Calculated properties

In3Ga2Sb5 (space group R3m) by r²SCAN => E_form -0.2 eV/atom
Zn3WN4 (space group I-42m) by GGA-PBEsol => calculated electronic band gap 2.1 eV [measured: Zn3WN4 (Pmn21): band gap = 4.0 eV (powder, diffuse reflectance)]